Calculated properties

Hf4AlC2Se [P-6m2], +1.5% biaxial strain in the (0001) plane by optB86b-vdW → electronic DOS in a window of about ±0.2 eV centered on the Fermi energy 0.200 states/eV per atom
BiLuSr2O6 [C2/m, No. 12], biaxial ε_∥ = +1.6%, (010) plane by HSE06 → cell parameter a 10.34 Å, b lattice parameter 5.852 Å, length of lattice vector c 6.023 Å, D_calc 7.304 g/cc, avg. NN distance r_NN 2.198 Å, shortest bond length from Lu to its first coordination sphere 2.202 Å
Al4B3P7 [Imm2], on the lattice of Al4B3As7 by PBE0-1/3 → calculated band-gap energy 2.9 eV
Al4SiO8 [C2/m, No. 12], biaxial ε_∥ = -1.2%, (001) plane by PET-OMat-S+D3(BJ) (machine-learned potential) → E(ε) − E(0) 3.307 meV atom⁻¹, average of the two in-plane principal stresses (tension taken as positive) -4.504 GPa
ScTi3Bi2P2 [P-3m1], P3m1 order with 2% unlike pairs by rMS-RPBEl → calculated band-gap energy 0.0 eV
LaCsSTe [R3m, No. 160], biaxial ε_∥ = -3.6%, (0001) plane by r2SCAN → V/N 36 Å³/atom
Mo4W3Ta2 [P-3m1, No. 164] by PBEsol+SOC → electronic DOS in a window of about ±0.2 eV centered on the Fermi energy 0.438 states/eV per atom
Rb2TeCl4I2 [I4/m, No. 87] by PBEsol → Debye temperature from elastic constants 109.5 K
hexagonal β-CuCNS, -1.5% strain applied along the [11-20] axis by PBEsol → V/N 17 Å³/atom [experiment: unstrained CuCNS (Pbca): volume = 16.53 Å³/atom (diffraction)]
MoCu2I6 [R-3, No. 148] by HSE06 → calculated band-gap energy 0.0 eV
ZnBaSb2 [P4/nmm, No. 129], biaxial ε_∥ = +2.4%, (001) plane by rev-vdW-DF2 → V/N 32 Å³/atom
μ-Co7Nb6 by SevenNet-l3i5 (machine-learned potential) → V/N 14 Å³/atom
Sb2AgTe4 [P3m1, No. 156] by rev-vdW-DF2 → V/N 31 Å³/atom
Ca4Pd3PtZn2 [C2] by AM05 (remark: doubtful: it includes the strain energy of another functional's geometry) → formation energy from the elements -0.7 eV atom⁻¹
TaFePb2O6 [Pmm2, No. 25], -1% strain applied along the [001] axis by HSE06 (remark: not the ground state) → largest on-site spin moment 4.230 μ_B [experiment: unstrained TaFePb2O6 (alloy, R3m): ordered moment = 3.08 μB (for Fe, 10 K, neutron powder diffraction)]
Zr3Pt4As4 [I-42m] by r2SCAN+D3(BJ) (remark: doubtful) → static dielectric constant ε_0 19
Au2AgCuBa4O8 [I4/mmm, No. 139], under 7.5 GPa by PET-OMat-S (machine-learned potential) → V/N 17 Å³/atom
SiSe2 [P-3m1, No. 164], biaxial ε_∥ = +0.75%, (0001) plane by rVV10 → V/N 23 Å³/atom [experiment: unstrained SiSe2 (Ibam): volume = 28.25 Å³/atom (diffraction)]
C13H10N4O5 [C2, No. 5], biaxial ε_∥ = +1.5%, (010) plane by HISS (remark: doubtful) → harmonic mean of the directional hole effective masses 5.311 m_e
C4H6N4O3S2 [P-1], -1.5% biaxial strain in the (100) plane, other dimensions held by r2SCAN+D3(BJ) → avg. NN distance r_NN 1.223 Å, shortest bond length from H to its first coordination sphere 1.021 Å, longest H–X distance (X = first-shell neighbor) 1.093 Å
Zn2Cd3Se2Te3 [R3m, No. 160], shear strain of +2.25% between the [1-100] and [0001] directions by PBEsol → harmonic mean of the directional hole effective masses 0.170 m_e, E(ε) − E(0) 0.704 meV atom⁻¹, shear component of the stress tensor 0.341 GPa
PuO [R-3m, No. 166], +1.6% strain applied along the [1-100] axis by PBEsol → length of lattice vector c 8.499 Å, D_calc 15.24 g/cc, avg. NN distance r_NN 2.417 Å, shortest bond length from O to its first coordination sphere 2.417 Å, longest O–X distance (X = first-shell neighbor) 2.427 Å, strain averaged over the two transverse directions -0.469 % [experiment: unstrained PuO (Fm-3m): density = 13.89 g/cm³]
CClN [I4mm, No. 107] by HSE06+D3 → V/N 25 Å³/atom [experiment: CClN (Pmmn): volume = 21.63 Å³/atom (diffraction)]
HgLi2SiSTe3 [Cm, No. 8] by HSE06 → V/N 28 Å³/atom